Calculations on Sb at the Ge position (Sb_Ge) in 2H-SiGe (1/18 substitution) with PET-OMat-S (machine-learned potential) yield a substitution energy of 0.70 eV. Calculations on an isolated sheet of MgBrI (P3m1) (1 layer thick) with LDA yield an IP of 6.24 eV. With PBEsol, we obtain for the (100) surface plane of HfTi3 (Imm2) (film thickness 6.0 Å) a calculated bandgap energy of 0.00 eV. With MACE-MPA-0 (machine-learned potential), we obtain for Ge2Sb2S5 (Cm) a mean atomic volume of 26.0 Å³/atom. Calculations on WPtNi (Imm2) with PBE (remark: doubtful: it includes the strain energy of another functional's geometry) yield a ΔEf of -0.22 eV per atom. Calculations on Li at the Pb position (Li_Pb) (site 6 of 6) in Pb6SSe3Te2 (P3m1) (1/18 substitution) with r²SCAN yield a substitution energy of -0.32 eV. With HSE06@PBE, we obtain for the (100) surface plane of Sr4As2O (I4/mmm) (film thickness 9.6 Å) a calculated smallest valence-to-conduction band gap at the same k-point of 1.023 eV. With PBE0@PBE, we obtain for GeSi3 (P3m1) a calculated bandgap energy of 1.51 eV. In experiments on VSe2 (P-3m1), the work function is 5 eV (film, 1 layer, 300 K, synchrotron photoemission). With LDA, we obtain for a sheet of VSe2 (P-3m1) (5 layers) a vacuum work function of 5.34 eV. Calculations on Sc3TiN4 (Pm-3m) with PBE yield a highest Γ-point phonon frequency of the simulation cell of 554.0 cm-1 and an energy relative to the composition-weighted average of ScN and TiN in their Fm-3m forms of 14.26 meV/atom. With PBE, we obtain for a thin (0001)-oriented layer of AuAg3 (t ≈ 7 Å, outermost Ag atoms replaced with In) (remark: doubtful) a mean density of states in a window of roughly ±0.2 eV centred on EF of 0.420 states/eV per atom. With LAK, we obtain for the (010) surface plane of In2Ga3P2As3 (Imm2) (film thickness 8.1 Å) an IP of 5.19 eV. Calculations on a neutral vacant Sb site (Va_Sb) in a sheet of BiSbS3 (simulation box of 20 atoms) with PBE (remark: doubtful) yield a vacuum work function of 6.01 eV. With PBE, we obtain for the (010) surface of SnPb2SiCGe3 (Amm2) (20.7 Å film) (remark: doubtful: it includes the strain energy of another functional's geometry) a surface energy σ of 0.69 J m-2. With PET-OMAD-S (machine-learned potential), we obtain for ScInN2 (P4/mmm) a polycrystalline shear modulus in the Voigt-Reuss-Hill approximation of 116.5 GPa, an E_Hill of 288.0 GPa, an energy relative to the composition-weighted average of ScN and InN in their Fm-3m forms of 81.38 meV/atom, a ν (Hill average) of 0.236, a longitudinal sound speed in the polycrystalline material of 7.178 km/s and an aggregate shear-wave velocity VS of 4.220 km/s. Measurements on bulk Mo0.5W0.5S2 (alloy, P63/mmc) find a smallest direct gap of 1.86 eV (300 K, A exciton transition energy, exciton binding not added). With HSE06@PBE, we obtain for a sheet of WMoS4 (Cm) (2 layers) a calculated smallest valence-to-conduction band gap at the same k-point of 2.190 eV. Calculations on a neutral vacant Li site (Va_Li) in KLiMnO2 (C2/m) (30-atom supercell, referenced to the pure elements) with RPBE (remark: doubtful: it includes the strain energy of another functional's geometry) yield an E_f of 1.05 eV. Calculations on a neutral Sb vacancy (next to 4 In and 2 Sb) in InGaSb2 (Cm) (32-atom cell, from the pure elements) with PBE (remark: doubtful: it includes the strain energy of another functional's geometry) yield an E_f of 0.07 eV. Experiment gives bulk InSb (ZnS type, F-43m) a band gap of 0.17 eV (298 K). Calculations on the (10-10) surface plane of wurtzite InSb (P63mc) (film thickness 8.1 Å) with PBE yield a calculated bandgap energy of 0.70 eV. Experimentally, bulk CdTe (F-43m) has a band gap of 1.51 eV (single crystal, 300 K, optical absorption). With PBE, we obtain for the (110) surface plane of CdTe (film thickness 13.8 Å) a calculated smallest valence-to-conduction band gap at the same k-point of 1.296 eV. In experiments on WSSe (P3m1), the optical gap is 1.84 eV (film, 1 layer, photoluminescence band centre). With PBE0@PBE, we obtain for a neutral S vacancy in WSSe (P-6m2) (24-atom cell) a calculated width of the largest electronic gap close to EF of 1.382 eV and a calculated energy separation between the highest filled and lowest empty states of 1.382 eV. With LAK, we obtain for a neutral vacant O site (Va_O) (next to 1 Nb and 1 Ti) in Sr2NbTiO6 (P4/mmm) (simulation box of 30 atoms) a mean density of states in a window of roughly ±0.4 eV centred on EF of 0.274 states/eV per atom. Calculations on an isolated sheet of Zr4TeS3Se4 with PET-MAD-S 1.6 (machine-learned potential) (remark: doubtful: the cell and its end members may not have kept one structure) yield a mixing energy relative to isostructural ZrSSe and ZrTeSe sheets of -0.316 meV/atom. Calculations on the (110) surface plane of antifluorite Li2O (film thickness 14.7 Å) with rigid-ion Morse (force field) yield a surface energy σ of 0.93 J m-2. Calculations on the (101) surface of LaMn2Ge2 (I4/mmm) (7.6 Å film) with PBE yield a magnetic moment of 1.05 μB/atom. Calculations on a neutral Ge antisite on the Se site (Ge_Se) (site 4 of 4) in a sheet of GeSb2Se4 (28-atom supercell, referenced to the pure elements) with rev-vdW-DF2 (remark: doubtful) yield an E_f of 1.45 eV. With HSE06@PBE, we obtain for a sheet of beta-PbO (Pbcm) (2 layers) an electron affinity (EA) of 2.22 eV. Calculations on In2PSb (P3m1) with PET-MAD-S 1.6 (machine-learned potential) yield a bulk modulus B of 52 GPa. With PET-MAD-S 1.6 (machine-learned potential), we obtain for Ba4Mg2In2SiGe3 (Fmm2) a bulk modulus B of 38 GPa. Calculations on Hf2ZrSn3N8 (C2/m) with LDA (remark: doubtful: it includes the strain energy of another functional's geometry) yield an energy relative to the composition-weighted average of Hf3Sn3N8 and Zr3Sn3N8 in their R-3m forms of 0.274 meV/atom. Calculations on the (110) surface plane of B2 RuAl (Pm-3m) (film thickness 12.5 Å) with r²SCAN yield a vacuum work function of 4.75 eV. Calculations on a neutral vacant Bi site (Va_Bi) in BiTaS4 (Cm) (simulation box of 36 atoms) with optB88-vdW yield a mean density of states in a window of roughly ±0.4 eV centred on EF of 0.262 states/eV per atom.